DFT results

Compound & Symmetry & Case & measured & Theory & Bulk modulus [GPa] \\
\hline
hafnium dioxide (HfO2) & P4_2/nmc, #137 & - & HfO2 (PbCl2 type, Pnma): bulk modulus 340 GPa & r²SCAN & 203 \\
cubic BAs & F-43m & - & bulk modulus 142 GPa (cubic, single crystal) & LDA & 148 \\
NiZnPCl & I-4m2, #119 & - & - & MACE-MPA-0 (machine-learned potential) & 75 \\
ZrBe5 & P6/mmm, #191 & - & - & PET-OMAD-S (machine-learned potential) & 113 \\
face-centered cubic ruthenium metal & - & - & Ru (hcp, P63/mmc): bulk modulus 323.4 GPa (powder, 300 K, XRD compression curve to 151 GPa) & r²SCAN & 334 \\
R8 elemental silicon & - & - & bulk modulus 108 GPa (Si-XII (r8), pressure derivative fixed at 5, compression) & PW91 & 81 \\
InGa2Al3P6 & P31m & - & - & r2SCAN+D3(BJ) & 88 \\
Hg2SeTe & P3m1 & - & - & SevenNet-0 (machine-learned potential) & 36 \\
AlVHfC & P-6m2, #187 & P3m1-ordered, unlike-pair fraction 0% & - & MACE-MPA-0 (machine-learned potential) & 159 \\
bct elemental tin & I4/mmm, #139 & - & bulk modulus 56.65 GPa (body-centered tetragonal, high-pressure phase, extrapolated to zero pressure, diamond anvil XRD) & WC & 53 \\
In2PCl & Pmn2_1, #31 & - & - & MACE-MPA-0 (machine-learned potential) & 40 \\
SnCsI2Br & Imma, #74 & C2/m configuration & - & MACE-MPA-0 (machine-learned potential) & 18 \\
ordered CdS0.25Se0.5Te0.25 & Pm, #6 & - & - & PBEsol & 50 \\
PtNi6Al & P4/mmm & - & - & EAM (force field) & 160 \\
lanthanum cobalt manganese oxide (La2CoMnO6) & Fm-3m, #225 & - & - & PET-OMat-S (machine-learned potential) & 159 \\
LuOBiS2 & P4/nmm, #129 & - & - & MACE-MPA-0+D3(BJ) (machine-learned potential) & 66 \\